MgPt(CN)2 (R-3m) | DFT (r2SCAN) | cell volume per atom: 12 Å³/atom
CaHfTa2N5 (Cmcm), no spin | DFT (PBE) | cell volume per atom: 12 Å³/atom
MgC2O4 (P2_1/c) | DFT (PBE) | cell volume per atom: 11 Å³/atom
Ni3Pd2Cl10 (C2/m) | r2SCAN+U | cell volume per atom: 22 Å³/atom
Ag2WBr6 (C2/m) | r2SCAN+rVV10 | cell volume per atom: 27 Å³/atom
LiMg(CN2)(N3) (P21/m) | DFT (r2SCAN) | cell volume per atom: 11 Å³/atom
YAlB4 (Cmmm) | DFT (r2SCAN) | cell volume per atom: 10 Å³/atom
Hg3Te2I2 (R32) | rev-vdW-DF2 | cell volume per atom: 37 Å³/atom [measured: Hg3Te2I2 (C2/c): volume = 34.77 Å³/atom (diffraction)]
Th4Mn6Ge4C3 (C2/m) | DFT (r2SCAN) | cell volume per atom: 17 Å³/atom
Co5Ga3 (Cmmm) | DFT (r2SCAN) | cell volume per atom: 12 Å³/atom
RbZn4SiSb2 (P4/mmm) | r2SCAN+rVV10 | cell volume per atom: 24 Å³/atom
CdGeO3 (I-4) | DFT (r2SCAN) | cell volume per atom: 19 Å³/atom [measured: CdGeO3 (C2/c): volume = 12.98 Å³/atom (diffraction)]
Na2LiAs (P63/mmc) | r2SCAN+rVV10 | cell volume per atom: 21 Å³/atom
hexagonal Tm(OH)3 | optB86b-vdW | cell volume per atom: 8 Å³/atom
K3Cr4F12 (R-3m) | r2SCAN+U | cell volume per atom: 14 Å³/atom
RbMnF4 (P2_1/c) | DFT (PBE) | cell volume per atom: 16 Å³/atom